Simulation summary

Calculations on a (1 0 0)-oriented Al4NiLa2Ge2 surface [I4/mmm] (film thickness 8.5 Å) with DFT-r2SCAN yield a specific surface energy of 1.08 J m⁻². Calculations on Na2LiTaS4 [P-42m] with DFT-PBEsol yield a theoretical widest DOS gap near the Fermi level EF of 3.142 eV and a theoretical E_LUMO − E_HOMO of 3.142 eV. With PET-OMAD-S (machine-learned potential), we obtain for GaCu2Pt5 [Pbam] a ΔEf of -0.29 eV/atom. Calculations on a 2D sheet of titanium ditelluride [P63mc] (1 ML) with vdW-DF-cx yield a WF of 4.99 eV. In the lab, TiTe2 (1T-CdI2 type, P-3m1) shows a work function of 5.5 eV ((001) face, very-low-energy electron diffraction).